When tetragonal silver tetraiodomercurate(II) is calculated with MS2, the calculated min. direct gap is 1.508 eV. Experiment gives Ag2HgI4 (I-4) a band gap of 2.45 eV (nanostructure, diffuse reflectance).

When B3Ta3N8 (Pm) is calculated with PET-OMat-S+D3(BJ) (machine-learned potential), the E_f is -0.59 eV atom⁻¹.